Calculated properties

[PBEsol] Ni6PtFe (space group P4/mmm, No. 123), -1% biaxial strain in the (110) plane: volume = 11.0 Å³ per atom
[PET-OMat-S (machine-learned potential)] SnHf5N6 (space group C2/m, No. 12): shear modulus (Hill average) = 90.24 GPa, Young's modulus (Hill average) = 237.1 GPa, Poisson's ratio (Hill average) = 0.313, longitudinal speed of sound in a polycrystal = 5.208 km/s, transverse speed of sound in a polycrystal = 2.715 km/s, elastic Debye temperature = 391.0 K
[PBEsol] PtNi (space group P-6m2, No. 187), +3.6% uniaxial strain along [0001], other dimensions held: magnetic moment = 0.54 μB per atom; vs experiment: unstrained Ni0.5Pt0.5 (alloy, Fm-3m): saturation moment per atom = 0.22 μB (average moment per atom)
[PBE] Al2ScYN4 (space group Cm, No. 8): volume = 11.2 Å³ per atom
[PBE+D3(BJ)] Sn3S2Se4 (space group R3, No. 146), at 1 GPa (remark: doubtful): mean electronic relative permittivity = 12.22, long-wavelength refractive index (mean over directions) = 3.496
[MS2] GaCo4Ge3 (space group Pmc2_1, No. 26) (remark: doubtful: it includes the strain energy of another functional's geometry): formation energy = -0.22 eV per atom
[HSE06@PBE] Zn5CdS5Se (space group P3m1, No. 156), +2% biaxial strain in the (11-20) plane, other dimensions held: calculated smallest direct gap = 1.982 eV
[r2SCAN] BaSrTi2O6 (space group I4mm), +2.4% biaxial strain in the (001) plane (remark: doubtful): hole mass (harmonic mean over directions) = 1.198 m_e
[LDA] NiFe3 (space group Pm-3m, No. 221) (remark: doubtful): density of states within about 0.2 eV of the Fermi level = 1.834 states/eV per atom, mean Fermi velocity = 2.695 10⁵ m/s
[vdW-DF-cx] MgPbO2 (space group P4mm) (remark: doubtful: it relaxed to a cell whose proportions differ from the given one's by over 8%): volume = 16.5 Å³ per atom
[PBEsol] TaBiSn2O6 (space group Amm2, No. 38): electron effective mass = 0.72 electron masses
[r2SCAN] AlBN2 (space group P3m1, No. 156): volume = 8.2 Å³ per atom
[PBE+rVV10L] SnPb3Se4 (space group Pm-3m): lowest optical phonon at the zone centre (negative if imaginary) = -38.76 cm⁻¹
[PET-OMat-S (machine-learned potential)] InGaAsSb (space group R3m, No. 160): lowest optical phonon at the zone centre (negative if imaginary) = 38.94 cm⁻¹
[PBEsol] tistarite (titanium(III) oxide): formation energy = -3.03 eV per atom; vs experiment: formation enthalpy = -375.5 kcal/mol (Cr2O3 type, 298 K)
[PBEsol] InAlO3 (space group R-3c, No. 167): formation energy = -2.33 eV per atom
[optB88-vdW] WMoP2I2 (space group Pmc21), -4.5% biaxial strain in the (010) plane: density of states within about 0.4 eV of the Fermi level = 0.578 states/eV per atom
[PBE+D3(BJ)] germanium (Ge), isolated sheet: density of states within about 0.2 eV of the Fermi level = 0.186 states/eV per atom
[PBEsol] titanium nitride (TiN): density = 5.506 g/cm³, mean distance to the nearest neighbour = 2.105 Å, lattice constant a = 4.210 Å, mean distance from the Ti site to its 6 nearest neighbours = 2.105 Å; vs experiment: density = 5.4 g/cm³ (cubic (fcc)), a = 4.244 Å
[LAK] aluminum tantalate (AlTaO4) (space group Cmmm, No. 65): formation energy = -3.24 eV per atom
[vdW-DF-C09] Cs2FBr (space group P4/mbm, No. 127): volume = 32.3 Å³ per atom
[PET-OMat-S (machine-learned potential)] Sn6Mn6Hf (space group P6/mmm, No. 191), -1.5% biaxial strain in the (0001) plane: volume = 17.1 Å³ per atom
[LDA] Ta2Zn4O9 (space group P-3c1, No. 165), +3% biaxial strain in the (10-10) plane: lattice constant c = 14.44 Å, density = 7.766 g/cm³, shortest distance from Ta to its first shell of neighbours = 1.878 Å, longest distance from Ta to its first shell of neighbours = 2.161 Å, strain normal to the (10-10) plane = -2.746 %
[MACE-MPA-0 (machine-learned potential)] GaInRb2Se4 (space group I-42m, No. 121): bulk modulus = 18 GPa
[PW91] Sn2CuAuNi4 (space group R-3m, No. 166), +3% biaxial strain in the (0001) plane: density of states within about 0.2 eV of the Fermi level = 0.534 states/eV per atom
[PBEsol] cubic BaTiO3 (space group Pm-3m), +0.5% uniaxial strain along [110]: lowest optical phonon at the zone centre (negative if imaginary) = -198.8 cm⁻¹, mean electronic relative permittivity = 6.732, long-wavelength refractive index (mean over directions) = 2.595; vs experiment: unstrained BaTiO3 (P4mm): electronic permittivity = 5.8 (from n squared); unstrained BaTiO3 (cubic, Pm-3m): refractive index = 2.42 (paraelectric phase at the Curie point)
[PBEsol] In5P4Sb (space group I-4m2, No. 119), -1% uniaxial strain along [100]: volume = 27.0 Å³ per atom
[PBEsol] TaNbO5 (space group P21/m), -4.5% biaxial strain in the (001) plane: calculated band gap = 1.63 eV
[PBEsol+U] BaSrNiWO6 (space group F-43m), +1.6% uniaxial strain along [001]: calculated band gap = 2.64 eV
[LDA] YFeCu (space group Imma) (remark: doubtful: it includes the strain energy of another functional's geometry): formation energy = -0.04 eV per atom
[SevenNet-0 (machine-learned potential)] ZnCd3S2Se2 (space group Pm, No. 6), +1.2% biaxial strain in the (001) plane: energy relative to the unstrained cell = 1.878 meV/atom, mean in-plane stress, positive in tension = 0.948 GPa
[PBEsol] InGaPSb (space group Pmm2), +2% biaxial strain in the (001) plane, other dimensions held: lowest optical phonon at the zone centre (negative if imaginary) = 57.27 cm⁻¹